| crystal | space group | system | method | remark | highest phonon wavenumber at q = 0 (without LO–TO splitting) [1/cm] | measured |
|---|---|---|---|---|---|---|
| SrAg2SnSi | #107 | - | r2SCAN | without LO-TO splitting | 285 | - |
| Cs2NaTlF6 | #225 | - | HSE06 | without LO-TO splitting | 460 | - |
| NbZn2Ag | P4/mmm | - | PBEsol | without LO-TO splitting | 217 | - |
| AgPdAl2 | #225 | - | AM05 | without LO-TO splitting | 262 | - |
| CaAuSb | #186 | [1-100] axis strained uniaxially by +1.2% | PET-OMat-S (machine-learned potential) | without LO-TO splitting | 192 | - |
| Ti3Si | #223 | constrained to the V3Si lattice | r2SCAN | without LO-TO splitting | 404 | - |
| wurtzite ZnO | P63mc | -0.75% biaxial strain in the (10-10) plane | r2SCAN | without LO-TO splitting | 547 | ZnO (P63mc): highest zone-centre phonon = 552 cm⁻¹ (the silent B1 mode, at 10 K, by inelastic neutron scattering, on a single crystal) |
| Sr3MgAg2 | P4/mmm | - | PBEsol | without LO-TO splitting | 166 | - |
| SnTiS2Se2 | #156 | P = 4 GPa | r²SCAN+rVV10 | without LO-TO splitting | 366 | - |
| 2H delafossite YCuO2 | - | +1% equibiaxial strain in (0001), other strain components zero | PBEsol | without LO-TO splitting | 717 | - |
| Ca2LaTaO6 | #12 | - | MACE-MPA-0 (machine-learned potential) | without LO-TO splitting | 733 | - |
| SrIr2As2 | #139 | - | r2SCAN | without LO-TO splitting | 266 | - |